{"compound": "In3Sn", "space_group": "I4/mmm, no. 139", "method": "r2SCAN", "volume per atom [Å³/atom]": 26.6}
{"compound": "Ra2YAsO6", "space_group": "Fm-3m", "method": "PBEsol", "volume per atom [Å³/atom]": 14.1}
{"compound": "F5InZr", "space_group": "Imm2, no. 44", "method": "SevenNet-0 (machine-learned potential)", "remark": "doubtful", "volume per atom [Å³/atom]": 22.4}
{"compound": "barium disilicide", "space_group": "P4_332, no. 212", "system": "-2% biaxial strain in the (111) plane", "method": "LDA", "volume per atom [Å³/atom]": 23.3, "experiment": "unstrained BaSi2 (P-3m1): volume 25.20 Å³/atom (diffraction)"}
{"compound": "TiSi2-type titanium digermanide", "system": "-0.5% uniaxial strain along [001]", "method": "PBEsol", "volume per atom [Å³/atom]": 15.5, "experiment": "unstrained TiGe2 (Fddd): volume 15.97 Å³/atom (diffraction)"}
{"compound": "FeNbV", "space_group": "Imma, no. 74", "system": "-1.2% biaxial strain in the (010) plane", "method": "r2SCAN", "volume per atom [Å³/atom]": 13.5}
{"compound": "D019 Fe3Sn", "space_group": "P6_3/mmc, no. 194", "method": "HSE12s", "remark": "doubtful: the cells may be in different spin or electronic states, so their differences needn't come from the stated change", "volume per atom [Å³/atom]": 15.6, "experiment": "volume 13.98 Å³/atom (diffraction)"}
{"compound": "Co2GaHf", "space_group": "P4/mmm, no. 123", "system": "-1.5% biaxial strain in the (001) plane", "method": "MACE-MPA-0 (machine-learned potential)", "volume per atom [Å³/atom]": 13.5}
{"compound": "CdHg2SnTe4", "space_group": "I-4, no. 82", "method": "PBEsol", "volume per atom [Å³/atom]": 36.9}
{"compound": "pyrite-type tin dioxide", "space_group": "Pa-3, no. 205", "method": "PBEsol", "volume per atom [Å³/atom]": 11.1, "experiment": "SnO2 (P42/mnm): volume 11.92 Å³/atom (diffraction)"}
{"compound": "Ba2PoTe", "space_group": "P4/mmm, no. 123", "method": "PBEsol0", "volume per atom [Å³/atom]": 43.1}
{"compound": "CdHfO3", "space_group": "R3c", "method": "optB88-vdW", "volume per atom [Å³/atom]": 12.9}
{"compound": "Cu4NbO12Ta3", "space_group": "C2, no. 5", "method": "MACE-MPA-0 (machine-learned potential)", "volume per atom [Å³/atom]": 14.6}
{"compound": "AlLa2Ni2Si", "space_group": "P4mm, no. 99", "method": "PBEsol", "volume per atom [Å³/atom]": 20.1}
{"compound": "HfSnO4", "space_group": "C2/c", "system": "+0.75% biaxial strain in the (100) plane", "method": "MACE-MPA-0 (machine-learned potential)", "volume per atom [Å³/atom]": 11.8}
{"compound": "thallium hexafluoroantimonate", "space_group": "R-3, no. 148", "method": "r²SCAN+SOC", "volume per atom [Å³/atom]": 16.1}